Simulation summary

NaCl-type silver monoiodide; AM05; volume per atom 27.2 A^3/atom; vs observed: AgI (P6mm): volume 34.45 Å³/atom (diffraction)
In2WO6 (P42/mnm), (001) surface, 9.6 Å film; WC (remark: doubtful: it includes the strain energy of another functional's geometry); surface energy γ 1.22 J m⁻²
BAl2As2Sb (100) surface (Imm2), film thickness 3.9 Å; PBE+D3(BJ); electron affinity (EA) 3.80 eV
TiNbCN (P3m1), W substituting for Ti, 1 in 9; GGA-PBEsol; DOS near E_F (about ±0.4 eV) 0.340 states/eV per atom
fcc nickel monohydride (001) surface, film thickness 11.0 Å; LDA; work function φ 5.20 eV
NbMoSe4 (niobium molybdenum selenide) (Pmma), two-dimensional crystal, layer count 3; PBE+rVV10L; DOS near E_F (about ±0.2 eV) 0.629 states/eV per atom
In2NCl (Pmn2_1); LDA; directional harmonic mean hole mass ⟨1/m_h*⟩⁻¹ 0.590 mₑ
NaCdP (sodium cadmium phosphide) (P6_3mc), In-for-Cd substitution, substitution level 1/8; GGA-PBE (remark: doubtful); total magnetization of the cell 0.111 Bohr magnetons; largest single-site spin moment (m_max) 0.011 Bohr magnetons
beta-Sn3N4 (P63/m), (0001) surface, 6.9 Å film; GGA-PBEsol; VBM depth below vacuum 5.28 eV; vs observed: Sn3N4 (Fd-3m): ionisation energy 5.9 eV (film)
CdHgSSe (P3m1), Sb-for-Se substitution, substitution level 1/9; GGA-PBEsol (remark: doubtful: the moment doesn't fit the electron count, so bands are partly filled on this k-mesh); total magnetization of the cell 0.511 Bohr magnetons; largest single-site spin moment (m_max) 0.087 Bohr magnetons
B2CS (R3m), neutral missing S atom, calculated in a cell of 28 atoms; BLYP; theoretical widest band gap in the vicinity of the Fermi level 1.687 eV; theoretical occupied-unoccupied gap 1.687 eV
Zr2Ni (I4/mcm); LDA; DOS near E_F (about ±0.4 eV) 1.033 states/eV per atom
LaMn2Ge2 (I4/mmm), (101) surface, 7.5 Å film; MACE-MPA-0 (machine-learned potential); surface energy γ 1.17 J m⁻²
L10 MnGa (110) surface (P4/mmm), film thickness 11.3 Å; GGA-PBEsol; work function φ 4.61 eV
HfZrCN (R3m), (11-20) surface, 9.7 Å film; GGA-PBEsol; surface energy γ 3.38 J m⁻²
Al2O3 (aluminum(III) oxide) (R-3), (11-20)-oriented surface, film thickness 4.8 Å; GGA-PBE; surface energy γ 1.35 J m⁻²; vs observed: Al2O3 (phase not stated): mean surface energy 0.905 J/m² (polycrystal)
MgCd3 intermetallic, (111) thin film, approximately 10 Å thick, with Pd on the outermost Cd sites; GGA-PBE; work function φ 4.18 eV
SrRh2 intermetallic (Fd-3m); optB88-vdW; DOS near E_F (about ±0.4 eV) 1.254 states/eV per atom
Pd6ZnHg intermetallic (P-6m2); PET-OMAD-S (machine-learned potential); bulk modulus B_0 174 GPa
Li2O (Fm-3m), Na substituting for Li, 1 in 16; PBE+D3 (remark: doubtful: it includes the strain energy of another functional's geometry); energy of substitution 1.69 eV
CuAl2S4 (copper aluminum sulfide), Sn-for-Al substitution (4-fold site) in a sheet, substitution level 1/8; rSCAN (remark: doubtful); work function φ 6.94 eV
cubic dimagnesium germanide; HSE06@PBE; theoretical VBM–CBM gap 0.53 eV; vs observed: band gap 0.74 eV (extrapolated to 0 K)
Sr4Sn2BiSbP4 (I4mm); PBE+D3(BJ); theoretical VBM–CBM gap 0.00 eV
WC-type tantalum(III) nitride, Hf-for-Ta substitution, substitution level 1/18; GGA-PBEsol; cell parameter a 2.933 angstrom; c-axis length 2.874 angstrom; mean distance between the dopant and its 6 nearest neighbours 2.248 angstrom; atomic volume change ΔΩ/Ω_0 0.467 %
WMoS2Se2 (P3m1), neutral missing Mo atom, 24 atoms per supercell, pure elements as reference; GGA-PBE (remark: doubtful: it includes the strain energy of another functional's geometry); defect formation enthalpy ΔH_f 5.53 eV
zinc-blende InP (F-43m); HSE06@PBE; theoretical lowest direct band-gap energy E_dir 1.075 eV; vs observed: band gap 1.34 eV (298 K)
As4SeS5 (Cm); PBE+D3(BJ); m_e* 0.29 mₑ
NaZnSb (sodium zinc antimonide) (P4/nmm); GGA-PBEsol; volume per atom 23.6 A^3/atom; vs observed: volume 24.61 Å³/atom (diffraction)
NbWMo2Ge4Si4 (P1); GGA-PBE; average distance from Nb to its 10 nearest neighbors 2.709 angstrom
Li2BaMgP2O8 (P-3), As-for-P substitution, substitution level 1/6; LDA; theoretical widest band gap in the vicinity of the Fermi level 4.868 eV; theoretical occupied-unoccupied gap 4.868 eV
MnPtS4 (manganese platinum sulfide) (P2/m), two-dimensional crystal, 1 monolayer; rev-vdW-DF2; VBM depth below vacuum 6.28 eV
Mg2Hf3O8 (magnesium hafnium oxide) (P6_3mc); SevenNet-0 (machine-learned potential); formation energy -3.24 eV per atom